First-principles data

[GGA-PBEsol] ordered GaP0.6As0.4 in R3m, (11-20) slab, slab thickness = 3.9 Å: surface energy per unit area = 0.62 J m⁻²
[GGA-PBEsol] titanium(IV) selenide, two-dimensional crystal: work function = 5.32 eV
[MACE-MPA-0 (machine-learned potential)] ordered NiGe0.5Si0.5 in Pmm2: shear modulus (VRH average) = 54.74 GPa, Young's modulus (Voigt–Reuss–Hill average) = 147.1 GPa, C11 = 169.9 GPa, C12 = 145.2 GPa, C13 = 112.1 GPa, C33 = 384.7 GPa
[DFT-LDA] Al2 La1 O6 Sc1 in Imm2, Sn substituting for Al, 1 of 8 replaced (remark: doubtful): cell spin magnetic moment = 0.000 μ_B, max. atomic spin moment ms = 0.000 μ_B
[PBE+D3(BJ)] ordered Hf0.5Ti0.5S0.5Se1.5 in P3m1, neutral S vacancy, 24 atoms per supercell: density of states within about 0.4 eV of the Fermi energy = 0.409 states/eV per atom
[DFT-LDA] Al1 Cu2 O4 Sc1 in C2/m (remark: doubtful: it includes the strain energy of another functional's geometry): E_f = -2.50 eV per atom
[GGA-PBEsol] Li in Fm-3m, (110) surface, 10.7 Å film: work function = 2.97 eV; vs experimental value: Li (Im-3m): work function 2.93 eV
[GGA-PBEsol] titanium monosilicide in Cmmm, neutral Ti vacancy, 32-atom supercell, Ti-rich conditions: energy of formation = 1.68 eV
[r2SCAN+rVV10] Mo2Te3S in Cm: mean interlayer spacing ⟨d⟩ = 7.008 angstrom
[GGA-PBEsol] MgZnO2 in Pmn21: average volume per atom = 12.3 Å^3/atom
[GGA-PBEsol] Co7 Rh3 in P3m1, Fe substituting for Co (site 2 of 7), 4.76% Fe-doped: density of states within about 0.4 eV of the Fermi energy = 1.209 states/eV per atom, spin polarization near EF = -20.79 %, cell spin magnetic moment = 37.94 μ_B, max. atomic spin moment ms = 2.514 μ_B
[PET-OMat-S (machine-learned potential)] Cu1 Sn3 Zr5 in P6_3/mcm: E_f = -0.56 eV per atom
[MACE-MPA-0 (machine-learned potential)] RhNi2Al3 in C2/m (remark: without LO-TO splitting): ω_max(Γ) = 350 cm-1
[GGA-PBE] caesium lead bromide in I4/mcm, (100) slab, slab thickness = 12.5 Å: surface energy per unit area = 0.11 J m⁻²
[GGA-PBEsol] KTaS3 in R3m: lattice parameter a = 6.818 angstrom, lattice parameter c = 8.436 angstrom, D_calc = 4.639 g/cm³, average nearest-neighbor distance = 2.508 angstrom, average distance between Ta and its 3 nearest neighbours = 2.292 angstrom
[AM05] Cl6 Cs2 Li1 Sb1 in P4/mmm, neutral H interstitial, supercell size: 30 atoms, reference: pure elements: energy of formation = 0.53 eV
[GGA-PBEsol] Co1 Pd1 Si2 in P2_1, (001) slab, slab thickness = 13.8 Å: Fermi-level density of states = 0.393 states/eV per atom
[GGA-PBE] CsGaS2-mC16 in C2/c, (001) slab, slab thickness = 11.0 Å: surface energy per unit area = 0.36 J m⁻²
[GGA-PBEsol] cadmium pyrovanadate in C2/m: E_f = -2.01 eV per atom
[PBE0@PBE] ordered ZnS0.75Te0.25 in Amm2: calculated bandgap = 2.25 eV
[SevenNet-l3i5 (machine-learned potential)] ScGa2AlO6 in R3: bulk elastic modulus = 191 GPa
[r²SCAN] V5Si3 in P63/mcm, W substituting for V (8-fold site), 1 in 20 (remark: doubtful: it includes the strain energy of another functional's geometry): ΔE_sub = 1.07 eV
[PBE+D3(BJ)] Ag3 Ga1 Li4 Mg8 in Pm-3m (remark: doubtful: it includes the strain energy of another functional's geometry): enthalpy of mixing ΔH_mix from the Fm-3m end members LiMg2Ag and LiMg2Ga = -11.09 meV/atom
[GGA-PBEsol] ordered SrZr0.5Ti0.5O3 in I4/m, neutral Zr vacancy, supercell size: 40 atoms, reference: pure elements: energy of formation = 15.87 eV